First-principles data

AlKSTe in #25, at 1.5 GPa / PBE+D4 / volume: 30.4 Å³/atom
Al$_2$GaP$_3$ in #156, -1.5% biaxial strain in the (11-20) plane / DFT (PBEsol) / calculated smallest direct gap: 1.953 eV
Al$_2$InN$_3$ in #164 / GW (G0W0@PBE) / calculated smallest direct gap: 3.727 eV
Al$_2$N$_3$Y in #36 / DFT (PBEsol) / hole mass (harmonic mean over directions): 1.271 m_e
4H-lead diiodide in #186 / DFT-LDA / calculated smallest direct gap: 2.034 eV; vs observed: PbI2 (P63mc): band gap = 2.46 eV (nanostructure, 6 nm, band-edge photoluminescence peak wavelength)
ordered InAs$_{0.5}$P$_{0.5}$ in #115, +1.2% biaxial strain in the (001) plane / GFN1-xTB (tight binding) / lowest optical phonon at the zone centre (negative if imaginary): 35.99 cm⁻¹
NbW2 in Fmmm / DFT (PBE) / volume: 16.7 Å³/atom
PbFeMoO5 in P-1 / PBE+U / formation energy: -1.80 eV/atom